DFT results

In2SiS4 (I222)
functional: r²SCAN+rVV10
total magnetic moment per atom: 0.00 μB/atom

BaCl2O4 (C2/m)
functional: DFT-r2SCAN
D_calc: 3.72 g/cm^3
energy above the convex hull of competing phases: 375 meV per atom
crystal binding energy relative to isolated atoms: 3.19 eV/atom

Ga4Mg3S5Se4 (P-3m1)
functional: DD-r²SCANH with spin-orbit coupling
DD-r²SCANH E_g(min. direct) − E_g(fundamental): 0.00 eV

NbPdZn2 (Fm-3m)
functional: DFT-r2SCAN
total magnetic moment per atom: 0.00 μB/atom

Cu15Li13Mg8Sb4 (P-3m1)
functional: r²SCAN, from the optical spectrum
ħω_p (Drude): 3.43 eV

Ge4Rh6Y (P-6m2)
functional: DFT-r2SCAN
total magnetic moment per atom: 0.00 μB/atom

K2Ca3Si3O10 (P-1)
functional: DFT-r2SCAN
theoretical minimum vertical gap between the valence and conduction bands: 5.00 eV

HfWAl (Imma)
functional: a learned potential, quasi-harmonic to first order, on a structure that the potential relaxed and DFT didn't
mean linear thermal expansivity at 300 K calculated with a machine-learned force field (MLFF): 6.8 ppm/°C
MLIP-predicted mean CLTE, 300 K to 1000 K: 7.2 ppm/°C
average Grüneisen parameter at 300 K from a machine-learning potential: 1.59
MLIP-predicted isochoric thermal pressure coefficient at 300 K: 3.46 MPa/K
a-axis CTE at 300 K (MLIP): 7.6 ppm/°C
linear thermal expansion coefficient along the b axis at 300 K from a machine-learned potential: 5.4 ppm/°C

Br2Sn2Te (R-3m)
functional: rev-vdW-DF2
volume: 33.5 Å3/atom

B2Mg3 (P63/mmc)
functional: r²SCAN, from the optical spectrum
ħω_p (Drude): 5.22 eV

GaLaN2 (I-42d)
functional: r²SCAN+rVV10
ΔE_f: -1.03 eV/atom

FeSe2 (Pa-3)
functional: DFT-r2SCAN
high-frequency dielectric constant ε_∞: 17.65
minimum optical vibrational frequency: 148 cm^-1
highest zone-centre vibrational frequency including the LO shift: 338 cm^-1
maximum refractive index n over all polarization directions: 4.20
average Fe BEC: -3.81 e

Cu3NaS8 (R-3)
functional: r²SCAN, from the optical spectrum
ħω_p (Drude): 3.07 eV

BaP2Pa (R-3m)
functional: DFT-PBEsol
total magnetic moment per atom: 0.00 μB/atom

LaRuSi2 (Cmcm)
functional: DFT-r2SCAN
ΔE_f: -0.75 eV/atom

L12 ZrAl3 (Pm-3m)
functional: DFT (LDA)
volume: 16.5 Å3/atom
expt.: ZrAl3 (I4/mmm): volume 17.28 Å³/atom (diffraction)

CdH2O2 (Cm)
functional: r²SCAN+rVV10
theoretical bandgap energy: 2.26 eV
expt.: CdH2O2 (P-3m1): band gap 4.45 eV (nanostructure, 40 nm, optical absorption)

Se2Cl2 (P21/c)
functional: r²SCAN+D4
total magnetic moment per atom: 0.00 μB/atom

GeI2SnTe (P3m1)
functional: r²SCAN, of the electrons alone, at long wavelengths
double refraction: 1.066
index of refraction: 3.508

CuHfS3Tl (Cmcm)
functional: DD-r²SCANH with spin-orbit coupling
DD-r²SCANH E_g(min. direct) − E_g(fundamental): 0.01 eV

Ca2MgO6Te (R-3)
functional: DFT-r2SCAN
high-frequency dielectric constant ε_∞: 3.44
frequency of the lowest Γ-point optical mode: 37 cm^-1
highest zone-centre vibrational frequency including the LO shift: 787 cm^-1
mean polar phonon frequency: 77 cm^-1

β-brass (CuZn) (Pm-3m)
functional: r²SCAN+rVV10, from the optical spectrum
ħω_p (Drude): 9.91 eV

GaGeS (R-3m)
functional: r²SCAN+D4
ΔE_f: -0.47 eV/atom

CaLaB2N2 (Amm2)
functional: DFT-r2SCAN
ΔE_f: -1.09 eV/atom